DFT results

Calculations on KNaZn2As2 (P-3m1) with DFT (PBEsol) yield an energy of formation of -0.41 eV/atom.

With r2SCAN meta-GGA, we obtain for NH4At (Imm2) ((001) in-plane biaxial strain of -2%) (remark: doubtful: two programs disagree under PBEsol) a lattice constant c of 5.268 Å.

Calculations on Cd6ZnS7 (R3m) with r2SCAN meta-GGA yield a calculated smallest direct gap of 1.592 eV.

With r2SCAN+D3(BJ), we obtain for ordered AgBr0.5I0.75Cl0.75 (Cm) an energy of formation of -0.47 eV/atom.

Calculations on HfNbSn (I4mm) with OFR2 yield a density of states within about 0.2 eV of the Fermi level of 0.928 states/eV per atom and a mean Fermi velocity of 2.466 10⁵ m/s.

Calculations on NiPt2 (I4/mmm) with DFT (PBEsol) yield a lowest optical phonon at the zone centre (negative if imaginary) of 101.7 cm⁻¹.

With r2SCAN meta-GGA, we obtain for SrSnS2 (Cm) a calculated band gap of 0.67 eV.

Calculations on Al7P5As2 (R3m) with HSE06 hybrid DFT (remark: doubtful: it includes the strain energy of another functional's geometry) yield an energy of formation of -0.70 eV/atom.

With PET-MAD-S 1.6 (machine-learned potential), we obtain for ordered Mg0.125Zn0.875S0.125Se0.875 (P3m1) a volume of 22.8 Å³/atom.

Calculations on NaSrP (F-43m) with TM (remark: doubtful) yield a hole mass (harmonic mean over directions) of 1.282 m_e.

With MACE-MPA-0 (machine-learned potential), we obtain for HfSn2C3 (P3m1) an elastic constant C44 of 29.56 GPa, a Poisson's ratio (Hill average) of 0.344, a longitudinal speed of sound in a polycrystal of 4.879 km/s, a transverse speed of sound in a polycrystal of 2.382 km/s and an elastic Debye temperature of 315.1 K.

Calculations on tellurobismuthite (Bi2Te3) (uniaxially strained by -1.2% along [1-100]) with r2SCAN+D3(BJ) yield a volume of 34.8 Å³/atom. Experimentally, unstrained Bi2Te3 (R-3m) has a volume of 33.95 Å³/atom (diffraction).

Calculations on K3MgCoBiO6 (C2) with AM05 yield a net moment of 0.25 μB/atom.

Calculations on ordered Ba0.5Ca0.5 (Fd-3m) (lattice parameters set to BaSr values) with r2SCAN meta-GGA (remark: doubtful: two programs disagree under PBEsol) yield a phonon-limited resistivity at 300 K of 58.9 μΩ cm.

With HSE06 hybrid DFT, we obtain for PbMg2H6 (P4/mmm) a lowest optical phonon at the zone centre (negative if imaginary) of -160.4 cm⁻¹.

Calculations on GeBiSe3 (P-31m) with HSE06+D3(BJ) yield a calculated band gap of 0.96 eV.

Calculations on IrAg3 (Cmmm) with PBEsol+SOC yield a density of states within about 0.2 eV of the Fermi level of 0.643 states/eV per atom and a mean Fermi velocity of 3.769 10⁵ m/s.

Calculations on NbV2 (I41/amd) with DFT-LDA yield a density of states within about 0.4 eV of the Fermi level of 1.306 states/eV per atom.

Calculations on K2Ca2BiAs (P4mm) with DFT-LDA yield a calculated smallest direct gap of 0.927 eV.

With MACE-MPA-0 (machine-learned potential), we obtain for Ba3Ag2Cd2As4 (P-3m1) a volume of 28.3 Å³/atom.

With DFT (PBEsol), we obtain for ZrIrCu (Cmcm) (at 10 GPa) a density of states within about 0.2 eV of the Fermi level of 0.565 states/eV per atom.

With rVV10, we obtain for Si2STe2Se (Cm) a highest zone-centre vibration of the computed cell of 493.4 cm⁻¹ and an energy of mixing from Si2SSe3 and Si2STe3 in the Cm structure of 5.606 meV/atom.

With optB86b-vdW, we obtain for ordered Mg0.5Hg0.5Te0.75Se0.25 (Cm) (remark: doubtful: it includes the strain energy of another functional's geometry) an energy of mixing from MgHgSe2 and MgHgTe2 in the Cm structure of -11.65 meV/atom.

With rVV10, we obtain for SnSO (P21212) (remark: without LO-TO splitting) a top optical phonon of 509 cm-1.

Calculations on pyrargyrite Ag3SbS3 with HSE06 hybrid DFT yield a calculated band gap of 1.89 eV. When it is measured, the band gap is 1.9 eV (approximate).

With rev-vdW-DF2, we obtain for SiP (R-3m) ((0001) in-plane biaxial strain of +2%) an energy relative to the unstrained cell of 9.533 meV/atom and a mean in-plane stress, positive in tension of 3.644 GPa.

Calculations on Ti4GaSnN2 (P-6m2) (lattice parameters set to Zr4GaSnN2 values) with r2SCAN meta-GGA yield a mean distance to the nearest neighbour of 2.412 Å and a mean distance from the Ti site to its 3 nearest neighbours of 2.162 Å.

Calculations on MnCo2Pt (P4/mmm) with SevenNet-l3i5 (machine-learned potential) yield a shear modulus (Hill average) of 85.52 GPa, a Young's modulus (Hill average) of 214.3 GPa, an elastic constant C11 of 248.8 GPa, an elastic constant C12 of 174.8 GPa, an elastic constant C13 of 86.36 GPa and an elastic constant C33 of 173.3 GPa.

With DFT (PBEsol), we obtain for ordered K0.5Rb0.5GaTe2 (I422) a mean electron mass of 0.27 m_e.

With HSE06 hybrid DFT, we obtain for YPd2Sn (Fm-3m) (at 5 GPa) a density of states within about 0.2 eV of the Fermi level of 0.396 states/eV per atom and a mean Fermi velocity of 6.331 10⁵ m/s.

With MACE-MPA-0 (machine-learned potential), we obtain for Fe2AlSi2 (P-3m1) an elastic constant C44 of 49.25 GPa, a Poisson's ratio (Hill average) of 0.319, a longitudinal speed of sound in a polycrystal of 7.352 km/s, a transverse speed of sound in a polycrystal of 3.789 km/s and an elastic Debye temperature of 543.5 K.

With r2SCAN meta-GGA, we obtain for TlIn4Br3I2 (C2/m) a mean electronic relative permittivity of 5.697 and a long-wavelength refractive index (mean over directions) of 2.387.